With GGA-PBEsol, we obtain for fcc La (Fm-3m) (remark: doubtful) a N(E) within ~0.2 eV of EF of 1.879 states/eV per atom.

With r²SCAN, we obtain for Y2C3 (I-43d) (+2.25% biaxial strain in the (001) plane) a D_calc of 4.899 g/cm^3, a mean distance to the closest neighbouring atom of 1.791 Å, a minimum distance from C to its nearest neighbors of 1.325 Å, a d_max from C to its first coordination shell of 1.338 Å and a strain along the (001) plane normal of -1.012 %. When Y2C3 (Pu2C3 type, I-43d) is measured, the density is 5.09 g/cm³ (X-ray density; prepared at 70 kbar, 1300 C, X-ray diffraction).

Calculations on Y2AlN3 (P-3m1) (at 10 GPa) with r²SCAN yield a Voigt–Reuss–Hill shear modulus of 118.5 GPa, a Hill Young's modulus EH of 302.8 GPa, an elastic stiffness constant C11 of 373.8 GPa, an elastic stiffness constant C12 of 167.9 GPa and an elastic stiffness constant C13 of 129.9 GPa.

Calculations on rutile HfO2 (under biaxial strain of +0.8% in the (001) plane) with GGA-PBEsol yield a lowest zone-centre optic mode frequency (negative when imaginary) of 96.95 1/cm, a mean electronic dielectric constant ε∞ of 4.713, an orientationally averaged refractive index in the long-wavelength limit of 2.171 and an optical birefringence (extraordinary minus ordinary) of 0.133. Experiment gives unstrained HfO2 (phase not stated) an electronic permittivity of 4 (from refractive index squared) and a refractive index of 2.08 (at 600 nm, 298 K).

Calculations on t-VLaO4 (+2% biaxial strain parallel to (100), zero out-of-plane strain) with GGA-PBE yield a mean distance to the closest neighbouring atom of 1.864 Å, a minimum distance from V to its nearest neighbors of 1.734 Å and a d_max from V to its first coordination shell of 1.740 Å.

Calculations on SnO2 (#154) with HSE yield a theoretical band gap of 3.41 eV. In the lab, SnO2 (rutile, P42/mnm) shows a band gap of 3.8 eV (powder, UV-vis-NIR diffuse reflectance).

Calculations on SnSe (#129) with r²SCAN+rVV10 yield a theoretical Eg (direct) of 0.451 eV. Experimentally, SnSe (orthorhombic (GeS-type, Pnma)) has a smallest direct gap of 1.07 eV (single crystal, 20 K, photoreflectance).

Calculations on Ti2CaGeO6 (#225) (at p = 9 GPa) with CHGNet 0.3.0 (machine-learned potential) yield an atomic volume of 11.1 Å³/atom.

Calculations on zinc-blende Si0.5Ge0.5 with GGA-PBEsol yield a Voigt–Reuss–Hill shear modulus of 57.49 GPa, a Hill Young's modulus EH of 139.5 GPa, an energy relative to the P3m1 phase of -0.70 meV per atom, a ν (Hill average) of 0.213 and a theoretical Vickers hardness (Hv, empirical model) of 8.681 GPa.

With GGA-PBEsol, we obtain for CdPbF4 (#123) an electron band mass of 0.48 m0.

Calculations on WMoO6 (P4mm) (+2% biaxial strain in the (001) plane) with r²SCAN yield an atomic volume of 14.4 Å³/atom.

With SCAN, we obtain for a 2D form of BiSbSeTe2 a CBM depth below vacuum of 4.55 eV.

Calculations on Ti2TaHfSi4 (#25) with GGA-PBE yield an atomic volume of 15.9 Å³/atom.

With GGA-PBEsol, we obtain for PbZnSSe (P4/mmm) a theoretical band gap of 0.00 eV.

With rSCAN, we obtain for AgHfGe (#139) a N(E) within ~0.2 eV of EF of 0.236 states/eV per atom.

Calculations on a sheet of MoO3 with GGA-PBEsol yield a hole effective mass (harmonic mean over directions) of 1.182 m0.

Calculations on AlCuPt (#156) with GGA-PBEsol yield a lowest zone-centre optic mode frequency (negative when imaginary) of 86.53 1/cm.

Calculations on VFeNiSi (I-4m2) (at 12 GPa) with PET-OMat-S (machine-learned potential) yield an atomic volume of 10.9 Å³/atom.

With GGA-PBEsol, we obtain for Ni5PtFe2 (#123) an a of 3.574 Å, a c-axis lattice parameter of 7.068 Å, a D_calc of 11.04 g/cm^3 and a mean distance to the closest neighbouring atom of 2.478 Å.

Calculations on a sheet of Ga4N3Cl3 (-2% uniaxial strain along a shortest lattice vector) with HSE06@PBE yield a theoretical Eg (direct) of 3.898 eV.

Calculations on TaTi2MoCN3 (P3m1) with GGA-PBE yield a DOS at the Fermi level of 0.561 states/eV per atom, a spin polarisation of the electronic states near the Fermi level of 16.08 % and a largest local spin magnetic moment μ_spin of 0.321 μ_B.

With GGA-PBEsol, we obtain for Ir4PtRuSi6 (#121) a N(E) within ~0.4 eV of EF of 0.537 states/eV per atom.

Calculations on ordered SnSe0.5Te1.5 (#6) (with the lattice vectors of Pt2SeTe3) with r²SCAN yield a mean distance to the closest neighbouring atom of 2.798 Å and an average distance from the Sn site to its 6 nearest neighbors of 2.848 Å.

Calculations on ordered Ge0.25Si0.75O2 (#71) (applied [010]–[100] shear of +6.75%) with rigid-ion Morse (force field) (remark: without LO-TO splitting) yield a highest Γ-point phonon frequency of 1047 1/cm.